Calculated properties

| Crystal | Space group | System | Theory | Result | measured |
|---|---|---|---|---|---|
| In<sub>4</sub>GaN<sub>2</sub>As<sub>3</sub> | #160 | - | PET-OMat-S (machine-learned potential) | V/N 23 Å³/atom | - |
| RuO4 | C2/c | at 6 GPa | LDA | computed band-gap energy 2.0 eV | - |
| Ge4S6TeSe | Pm | - | PBE+D3(BJ) | N(E) within ~0.4 eV of E<sub>F</sub> 0.216 states/eV per atom | - |
| WMoS<sub>4</sub> | #160 | +3% uniaxial strain along [11-20] | vdW-DF-C09 | average electron effective mass 0.65 m_e | - |
| MgZnSe<sub>2</sub> | #8 | +0.8% biaxial strain in the (100) plane | r²SCAN | a-axis lattice constant 7.065 Å; lattice parameter b 12.42 Å; unit-cell edge length c 6.748 Å; density 4.168 g/cm³; nearest-neighbor distance averaged over all atoms 2.490 Å; minimum first-shell distance around Zn 2.455 Å | - |
| Bi<sub>2</sub>InSbTe<sub>6</sub> | - | sheet, +1% biaxial strain in its plane | HSE06 | computed lowest direct bandgap 1.259 eV | - |
| CoV<sub>2</sub>RuO<sub>6</sub> | #146 | +2% biaxial strain in the (0001) plane, other dimensions held | PBEsol | computed band-gap energy 0.0 eV | - |
| Al<sub>3</sub>NPAs | #156 | +1% biaxial strain in the (0001) plane | PBE | E(ε) − E(0) 1.913 meV per atom; avg. in-plane stress (+ = tension) 1.750 GPa | - |
| ZrAs<sub>2</sub> | #62 | - | PBE | V/N 19 Å³/atom | volume = 18.87 Å³/atom (diffraction) |
| Hg<sub>2</sub>SSe | #156 | -1.5% biaxial strain in the (0001) plane | Stillinger-Weber (force field) | lowest Γ-point phonon frequency excluding acoustic modes (imaginary reported as negative) 49.89 cm⁻¹ | - |
| Fe<sub>2</sub>Co<sub>2</sub>Pd<sub>3</sub>Ni | #10 | - | PET-OMat-S (machine-learned potential) | lowest Γ-point phonon frequency excluding acoustic modes (imaginary reported as negative) 39.37 cm⁻¹ | - |
| ThMn<sub>2</sub> | #194 | no spin | AM05 | N(E) within ~0.4 eV of E<sub>F</sub> 1.877 states/eV per atom | - |
| Sn<sub>4</sub>S<sub>5</sub>Se<sub>3</sub> | #8 | -2.4% uniaxial strain along [010] | PBEsol | E(ε) − E(0) 3.402 meV per atom; uniaxial tensile stress (negative in compression) -1.828 GPa | - |
| TaH<sub>2</sub> | #225 | - | PBEsol | density 13.40 g/cm³; nearest-neighbor distance averaged over all atoms 1.945 Å; a-axis lattice constant 4.493 Å; average nearest-neighbor distance at the 8-coordinate Ta site 1.945 Å | - |
| Ta2PdS6 | - | sheet, +3.2% biaxial strain in its plane | LDA | vacuum work function 5.8 eV | - |
| HfN | #194 | -1.6% uniaxial strain along [0001] | r²SCAN | N(E) within ~0.2 eV of E<sub>F</sub> 0.224 states/eV per atom; E(ε) − E(0) 5.532 meV per atom; uniaxial tensile stress (negative in compression) -9.293 GPa | - |